Co6TiSiGe5 (P6mm); MACE-MPA-0 (machine-learned potential) (remark: without LO-TO splitting); highest zone-center phonon: 353 cm⁻¹
MgZn4O5 (I-4m2); MACE-MPA-0 (machine-learned potential); lowest optical phonon at the zone centre (negative if imaginary): 88.69 cm⁻¹
CdO (F-43m), (110) biaxial strain, ε = -1%; LDA (remark: without LO-TO splitting); highest zone-center phonon: 366 cm⁻¹; vs experimental value: unstrained CdO (rocksalt, Fm-3m): highest zone-centre phonon = 262 cm⁻¹ (infrared measurements)
Bi3SbSe6, free-standing 2D crystal; PBEsol+D3(BJ); ionization energy: 5.6 eV
Ga5BAs6 (Cm); HSE03; calculated band gap: 0.9 eV
Sc4InN5 (Immm); r2SCAN; calculated smallest direct gap: 1.214 eV
Mn3CuZn4 (Im-3m); PET-OMat-S (machine-learned potential); volume: 14 Å³ per atom
CuSnP2 (I-42d); PBEsol; density: 4.893 g/cm³; mean distance to the nearest neighbour: 2.315 Å; lattice constant a: 5.470 Å; lattice constant c: 11.08 Å; mean distance from the Cu site to its 4 nearest neighbours: 2.242 Å
α-WSnO4; HSE06@PBE; calculated smallest direct gap: 1.931 eV; vs experimental value: WSnO4 (β (cubic), P213): band gap = 2.7 eV (direct, approximate)
ZrSi2O6 (C222); PBE; formation energy: -2.9 eV per atom
α-CsCl (Pm-3m), +1.5% biaxial strain in the (001) plane; r2SCAN; calculated band gap: 5.8 eV; vs experimental value: unstrained CsCl (Pm-3m): band gap = 8.3 eV
Hf3Ti2Ga3 (P63/mcm), (0001) biaxial strain, ε = -1.2%; LDA; energy relative to the unstrained cell: 5.071 meV/atom; mean in-plane stress, positive in tension: -3.969 GPa
Ca2Br3Cl (Pm), +2.4% strain along the [001] axis, no transverse cell relaxation; HSE06@PBE; calculated smallest direct gap: 5.924 eV
LiFe6SnGe3 (R3m), (0001) biaxial strain, ε = -2.4%; MS2; density of states within about 0.4 eV of the Fermi level: 0.504 states/eV per atom; spin polarisation near the Fermi level: -49.51 %; largest spin moment on one atom: 1.674 μB
Rh3Te8 (R-3); PBE; calculated band gap: 0.0 eV
Li3FeN2 (Ibam); r2SCAN; density of states within about 0.4 eV of the Fermi level: 0.364 states/eV per atom; spin polarisation near the Fermi level: 31.58 %; largest spin moment on one atom: 1.649 μB
Zr2SiPb (Pmn21); PBEsol; formation energy: -0.5 eV per atom
RuNiAl2 (P4/mmm), +3.6% strain along the [001] axis, no transverse cell relaxation; PET-OMat-S (machine-learned potential); energy relative to the unstrained cell: 13.95 meV/atom; uniaxial stress, positive in tension: 9.131 GPa
SrHfO3 (Cmcm); HSE06@PBE; calculated band gap: 5.7 eV; vs experimental value: SrHfO3 (cubic perovskite, Pm-3m): band gap = 6.1 eV
fcc Ir (Fm-3m); r2SCAN; elastic constant C44: 264.8 GPa; vs experimental value: C44 = 256 GPa (single crystal, 300 K)
NbSnC2 (P-3m1); PET-OMAD-S (machine-learned potential); bulk modulus: 136 GPa
VTaC2 (R-3m), (0001) biaxial strain, ε = -0.5%; PBE; lattice constant a: 3.061 Å; lattice constant c: 14.92 Å; density: 10.54 g/cm³; mean distance to the nearest neighbour: 2.143 Å; shortest distance from Ta to its first shell of neighbours: 2.197 Å; longest distance from Ta to its first shell of neighbours: 2.197 Å
Be4I5Br3 (P1), -1.5% biaxial strain in the (001) plane, other dimensions held; GLLB-SC (remark: doubtful); hole mass (harmonic mean over directions): 2.779 m_e
chalcopyrite BeSiN2 (I-42d), +1.6% strain along the [001] axis, no transverse cell relaxation; PBE; electron effective mass: 0.39 electron masses